Calculated properties

Calculations on D022 VPt3 in I4/mmm (-2% uniaxial strain along [001]) with DFT-r2SCAN yield a lattice constant a of 3.891 Å, a lattice constant c of 7.753 Å, a density of 18.00 g/cm³, a mean distance to the nearest neighbour of 2.746 Å, a shortest distance from Pt to its first shell of neighbours of 2.746 Å and a longest distance from Pt to its first shell of neighbours of 2.752 Å. Measurements on unstrained VPt3 (I4/mmm) find a = 3.861, c = 7.824 Å (diffraction).
With DFT-r2SCAN, we obtain for TaCo2 in Fd-3m, no. 227 (uniaxially strained by -3% along [111]) a net magnetic moment of 0.96 μB/atom.
With DFT-HSE06, we obtain for SrB2PbO6 in R-3, no. 148 (under biaxial strain of +1.5% in the (0001) plane) a lattice constant a of 5.099 Å, a lattice constant c of 16.99 Å, a density of 5.370 g/cm³, a mean distance to the nearest neighbour of 1.576 Å, a shortest distance from O to its first shell of neighbours of 1.380 Å and a longest distance from O to its first shell of neighbours of 1.380 Å.
Calculations on BaTi2AlO6 in Cm, no. 8 (+2% [001] uniaxial strain, lateral dimensions fixed) with DFT-HSE06 yield a largest spin moment on one atom of 0.884 μB.
Calculations on LaSb (lanthanum antimonide) in P4/mmm, no. 123 with DFT-PBEsol yield a bulk modulus of 63 GPa. In experiments on LaSb (Fm-3m), the bulk modulus is 71.5 GPa.
With optB88-vdW, we obtain for NbW3S7Se in P3m1, no. 156 (under biaxial strain of -0.75% in the (0001) plane) a density of states within about 0.4 eV of the Fermi level of 0.212 states/eV per atom.
With DFT-PBEsol, we obtain for Mg2Zn2S3Te in R3m a volume of 23.1 Å³/atom.
Calculations on Ti4FeAu3 in P4/mmm, no. 123 (under biaxial strain of -0.75% in the (110) plane) with EAM (force field) yield a volume of 16.9 Å³/atom.
With TASK, we obtain for K4Cu2PSb in Amm2 a mean electron effective mass of 0.50 m_e.
Calculations on Ca3AsBrCl2 in P4/mmm, no. 123 with DFT-r2SCAN yield a bulk modulus of 40 GPa.
With BLYP, we obtain for Co2AuAl4 in Imm2 (remark: doubtful: it includes the strain energy of another functional's geometry) a formation energy of -0.25 eV/atom.
Calculations on GaAl6P7 in R3m, no. 160 (in the unit cell of InAl6P7) with DFT-HSE06 yield a computed band gap of 2.27 eV.
With rVV10, we obtain for C4H6N4O3Se2 in P-1, no. 2 a volume of 11.3 Å³/atom.
Calculations on C6H6B2F2O4 in P-1, no. 2 with rVV10 yield a formation energy of -0.97 eV/atom.
Calculations on NaZnSb (sodium zinc antimonide) in P4/nmm, no. 129 (under biaxial strain of -1.5% in the (001) plane) with DFT-r2SCAN yield a lattice constant a of 4.355 Å, a lattice constant c of 7.513 Å, a density of 4.897 g/cm³, a mean distance to the nearest neighbour of 2.903 Å, a shortest distance from Sb to its first shell of neighbours of 2.748 Å and a longest distance from Sb to its first shell of neighbours of 2.748 Å. In experiments on unstrained NaZnSb (P4/nmm), a = 4.442 Å.
With r²SCANh, we obtain for La2MoO6 in I-42m, no. 121 (pressure: 3 GPa) a computed band gap of 4.68 eV. As measured, La2MoO6 (I-42m) at ambient pressure has a band gap of 3.65 eV (powder, absorption edge from reflection spectrum).